Simulation summary

formula, symmetry, method, volume [Å^3/atom], experiment
BaCd2P2, No. 164, r2SCAN, 25.8, -
ZrS, No. 129, PET-OMat-S (machine-learned potential), 18.1, volume = 19.88 Å³/atom (diffraction)